First-principles data

ZrAlMnO5 (space group No. 14) was studied in HSE06, where its calculated band gap equals 2.63 eV.
Within r2SCAN, PrZn3WN5 (space group P1) (remark: 4f levels left out) is found to have a calculated band gap of 2.20 eV.
Within r²SCAN+U, SnMn2O6 (space group No. 136) is found to have a calculated band gap of 1.12 eV.
Within HSE06, Al2CuAgO4 (space group No. 187) is found to have a calculated band gap of 2.34 eV.
RbInO2 (space group I-42d) was studied in HSE06, where its calculated band gap equals 3.18 eV.
Within r2SCAN, Sc2Sr2B4O11 (space group No. 2) is found to have a calculated band gap of 4.69 eV.
Within HSE06, YAl2ThO5N (space group Pmc21) is found to have a calculated band gap of 4.81 eV.
Within HSE06, Bi2UO6 (space group Pca21) is found to have a calculated band gap of 3.44 eV.
C7HN (space group No. 62) was studied in HSE06, where its calculated band gap equals 0.37 eV.
Within HSE06, SbAsSe3 (space group No. 144) is found to have a calculated band gap of 0.98 eV.
Experimentally, TiO2 (anatase, I41/amd) has a band gap of 3.3 eV. cotunnite-type TiO2 (space group Pnma) was studied in HSE06, where its calculated band gap equals 3.33 eV.
Li4NbO5 (space group P-1) was studied in HSE06, where its calculated band gap equals 1.88 eV.
TiMgTe (space group No. 129) was studied in r²SCAN+rVV10, where its calculated band gap equals 0.00 eV.
Pd5V (space group No. 65) was studied in r2SCAN, where its calculated band gap equals 0.00 eV.
Within r²SCAN+U, In2Fe4O9 (space group No. 167) is found to have a calculated band gap of 1.70 eV.
When Y2O3 (cubic, Ia-3) is measured, the band gap is 5.6 eV. yttrium oxide (space group No. 167) was studied in DD-r²SCANH with spin-orbit coupling, where its calculated band gap equals 7.17 eV.
Within HSE06, TcMnO3 (space group No. 161) is found to have a calculated band gap of 2.49 eV.
Within GW (G₀W₀@HSE06), PbMgCd4O8H6F4 (space group No. 6) is found to have a calculated band gap of 3.41 eV.
FrWCl7 (space group P-1) (no spin) was studied in r2SCAN, where its calculated band gap equals 0.00 eV.
HfMoO5 (space group P4/nmm) was studied in r²SCAN+rVV10, where its calculated band gap equals 1.52 eV.
BaNi2TiO6 (space group Cmc21) was studied in r²SCAN+U, where its calculated band gap equals 0.72 eV.
Measurements on CaTiO3 (orthorhombic perovskite, Pnma) find a band gap of 3.5 eV. calcium titanate (space group No. 161) was studied in HSE06, where its calculated band gap equals 4.39 eV.
sodium beryllate (space group No. 72) was studied in HSE06, where its calculated band gap equals 5.48 eV.
Within r²SCAN+rVV10, FeCd2AgTe4 (space group No. 121) is found to have a calculated band gap of 0.41 eV.